[DFT-PBEsol] SnCuLa3Se7 (No. 173), -3% uniaxial strain parallel to [11-20]: volume per atom = 25 Å³/atom
[DFT-r2SCAN] SnPt2Ba2SbGe4 (No. 38): lattice parameter a = 6.715 Å, unit-cell parameter b = 6.715 Å, lattice parameter c = 10.47 Å, crystal density = 8.413 g/cc, average nearest-neighbour interatomic distance = 2.774 Å
[DFT-PBEsol] GaAlB2As4 (Cm), on the lattice of GaAlB2P4 (remark: without LO-TO splitting): highest Γ-point phonon frequency = 745 cm-1
[N12] AuV (No. 129): magnetization M = 0.0 μB/atom
[DFT-r2SCAN] Ga3AlP3As (Amm2): lattice parameter a = 3.897 Å, unit-cell parameter b = 7.795 Å, lattice parameter c = 11.02 Å, crystal density = 4.009 g/cc, average nearest-neighbour interatomic distance = 2.374 Å
[rVV10] InSbS4 (No. 10), uniaxial ε_[010] = -1.5%, ε_⊥ = 0 (remark: doubtful: it relaxed to a cell whose proportions differ from the given one's by over 8%): E_strain = 1.897 meV/atom, uniaxial stress σ (positive in tension) = -1.761 GPa
[DFT-PBEsol] Ga3AlMg2O8 (No. 166): average electronic part of the relative permittivity = 3.586, directionally averaged long-wavelength refractive index = 1.893, n_e − n_o = -0.029
[DD-RSH-CAM] Mg3N2 (No. 167), at a pressure of 4 GPa: calculated band gap E_g = 2.8 eV [observed: Mg3N2 (Ia-3) at ambient pressure: band gap = 2.8 eV]
[DFT (LDA)] AlFeMnMo (No. 99), +1.2% (100) biaxial strain: density of states N(E) averaged over approximately E_F ± 0.2 eV = 0.453 states/eV per atom, ⟨v_F⟩ = 2.644 10⁵ m/s, E_strain = 4.492 meV/atom, average in-plane normal stress (+ tensile, − compressive) = 5.104 GPa
[vdW-DF2] GaNi2In (No. 123) (remark: without LO-TO splitting): highest Γ-point phonon frequency = 163 cm-1
[DFT-r2SCAN] PNO (No. 24), uniaxial ε_[100] = +1.6%, ε_⊥ = 0: average nearest-neighbour interatomic distance = 1.575 Å, d_min(P–first shell) = 1.563 Å, maximum first-shell bond length around phosphorus = 1.599 Å
[DFT-r2SCAN] MnCdSe2 (No. 25) (remark: not the ground state): softest optical mode frequency at q = 0 (negative if unstable) = 31.51 cm-1
[PBE0] KLiZnSe2 (I-4m2), on the lattice of KLiZnS2: calculated direct band gap = 3.937 eV
[DFT-r2SCAN] Ru2HfP2 (No. 139): heat of formation = -0.8 eV atom⁻¹
[DFT (LDA)] MgSnSe2 (R-3m): heat of formation = -0.9 eV atom⁻¹
[MS2] tetragonal FeSi2, -2.4% (001) biaxial strain: volume per atom = 12 Å³/atom [observed: unstrained FeSi2 (P4/mmm): volume = 12.88 Å³/atom (diffraction)]
[TPSS] CrB-type YSi (Cmcm), -1.5% biaxial strain in the (100) plane: density of states N(E) averaged over approximately E_F ± 0.2 eV = 0.506 states/eV per atom, ⟨v_F⟩ = 4.522 10⁵ m/s
[DFT-r2SCAN] Li6S2Se (No. 139), -1.5% (001) biaxial strain: softest optical mode frequency at q = 0 (negative if unstable) = 123.7 cm-1, average electronic part of the relative permittivity = 3.779, directionally averaged long-wavelength refractive index = 1.944, n_e − n_o = 0.006
[r²SCAN0] B6P2AsSb3 (P3m1): calculated direct band gap = 2.279 eV
[DFT-r2SCAN] NbAsP (No. 12), +2.4% shear deformation between [001] and [010] (remark: without LO-TO splitting): highest Γ-point phonon frequency = 375 cm-1
[DFT-PBEsol] Co6Rh3Pd (No. 38): average distance from Pd to its 12 nearest neighbors = 2.636 Å
[r²SCANh] CdZn3Se3Te (Cm): calculated band gap E_g = 1.4 eV
[DFT (LDA)] GaScYN3 (No. 156), uniaxial ε_[1-100] = +1.5%, ε_⊥ = 0: E_strain = 2.552 meV/atom, uniaxial stress σ (positive in tension) = 5.249 GPa
[DFT-r2SCAN] MgTl2SiSe4 (I-42m): electron band mass = 0.31 m_0
[DFT-r2SCAN] Zn2CdMgSeS3 (No. 8): calculated band gap E_g = 2.4 eV
[SG4] Mo2TaVC4 (R-3m): density of states N(E) averaged over approximately E_F ± 0.2 eV = 0.518 states/eV per atom
[mTASK] KCsBr2 (No. 225): hole eff. mass (directional harmonic avg.) = 1.596 m_0
[DFT-PBEsol] CsKH2I4 (I422): elastic-constant Debye temperature T_D = 98.17 K
[r²SCAN+rVV10] BiCu3Se4 (No. 121): heat of formation = -0.2 eV atom⁻¹
[SG4] CdMgPt4La4 (No. 12): volume per atom = 23 Å³/atom
[HSE06+D3(BJ)] Pt2S3Te (No. 156), +1.5% (0001) biaxial strain: calculated band gap E_g = 0.0 eV
[DFT (LDA)] ScLiZnAl (F-43m): density of states N(E) averaged over approximately E_F ± 0.2 eV = 0.372 states/eV per atom, ⟨v_F⟩ = 5.738 10⁵ m/s